First-principles data

rhombohedral potassium iodate (space group R3c)
functional: r2SCAN+rVV10
theoretical bandgap energy: 3.20 eV
measured: KIO3 (P1): optical gap 4.02 eV (single crystal, 298 K, optical absorption edge)

FrLaO2 (space group P3121)
functional: hybrid DFT (HSE06)
theoretical bandgap energy: 3.28 eV

tetragonal Ca8Sb4H2O (space group I4/mmm)
functional: hybrid DFT (HSE06)
theoretical bandgap energy: 1.41 eV

rhombohedral NaAsTe2 (space group R-3m)
functional: hybrid DFT (HSE06)
theoretical bandgap energy: 1.24 eV

hexagonal CsSn(CO3)F (space group P-6m2)
functional: DD-r2SCANH with spin-orbit coupling
theoretical bandgap energy: 4.80 eV

orthorhombic CrSeCl (space group Pmmn)
functional: r2SCAN+rVV10
theoretical bandgap energy: 0.51 eV

rhombohedral SmCuO3 (space group R-3c)
functional: DFT (r2SCAN)
remark: 4f levels left out
theoretical bandgap energy: 0.61 eV

orthorhombic InIrSe (space group Pmn21)
functional: DFT (PBE)
theoretical bandgap energy: 0.42 eV

cubic Y2O3 (space group Ia-3)
functional: evGW0
theoretical bandgap energy: 6.44 eV
measured: band gap 5.6 eV (approximate)

orthorhombic SiSeS (space group I212121)
functional: DD-r2SCANH with spin-orbit coupling
theoretical bandgap energy: 3.94 eV

tetragonal Pd2AuIn (space group I4/mmm)
functional: DFT (r2SCAN)
theoretical bandgap energy: 0.00 eV

CaSb2Se2S2 (space group R-3m)
functional: hybrid DFT (HSE06)
theoretical bandgap energy: 1.01 eV

CaInBrCl2 (space group Cmcm)
functional: r2SCAN+rVV10
theoretical bandgap energy: 3.49 eV

NbSbO4 (space group Cc)
functional: G0W0 with spin-orbit coupling
theoretical bandgap energy: 4.23 eV
measured: NbSbO4 (Pna21): band gap 3.1 eV (powder, diffuse reflectance)

KAlP2O7 (space group P21/c)
functional: hybrid DFT (HSE06)
theoretical bandgap energy: 7.40 eV

CsPdBr3 (space group C2/m)
functional: hybrid DFT (HSE06)
theoretical bandgap energy: 2.40 eV

orthorhombic RaInPbH (space group Pmn21)
functional: hybrid DFT (HSE06)
theoretical bandgap energy: 0.31 eV

monoclinic Li3B4N5 (space group Cm)
functional: hybrid DFT (HSE06)
theoretical bandgap energy: 1.18 eV

tetragonal AgHg2InTe4 (space group I-42m)
functional: r2SCAN+rVV10
theoretical bandgap energy: 0.05 eV

tetragonal Ba2HfO4 (space group I4/mmm)
functional: hybrid DFT (HSE06)
theoretical bandgap energy: 4.86 eV

orthorhombic antimony(III) oxide (space group Iba2)
functional: hybrid DFT (HSE06)
theoretical bandgap energy: 2.95 eV
measured: Sb2O3 (senarmontite, Fd-3m): band gap 4.2 eV

LuYBr3Cl3 (space group R3)
functional: hybrid DFT (HSE06)
theoretical bandgap energy: 5.46 eV

monoclinic Li4Ge4Te3Se3 (space group Cm)
functional: hybrid DFT (HSE06)
theoretical bandgap energy: 1.21 eV

hexagonal Mg2Ti3B2O4 (space group P-6m2)
functional: hybrid DFT (HSE06)
theoretical bandgap energy: 0.00 eV

tetragonal HgInAlTe4 (space group I-4)
functional: hybrid DFT (HSE06)
theoretical bandgap energy: 1.74 eV

Rb2YbBeI6 (space group Cmc21)
functional: hybrid DFT (HSE06)
theoretical bandgap energy: 3.50 eV

trigonal AlSnO3 (space group P-31m)
functional: hybrid DFT (HSE06)
theoretical bandgap energy: 3.55 eV

trigonal CsMg2BiH2 (space group P-3m1)
functional: G0W0 with spin-orbit coupling
theoretical bandgap energy: 1.96 eV

rhombohedral TlLuTe2 (space group R-3m)
functional: hybrid DFT (HSE06)
theoretical bandgap energy: 0.96 eV

RbInSi2S6 (space group P32)
functional: hybrid DFT (HSE06)
theoretical bandgap energy: 3.98 eV

orthorhombic LiYZnPo3 (space group Cmc21)
functional: hybrid DFT (HSE06)
theoretical bandgap energy: 1.41 eV

orthorhombic Cs3VTe2S2 (space group Fmm2)
functional: hybrid DFT (HSE06)
theoretical bandgap energy: 1.99 eV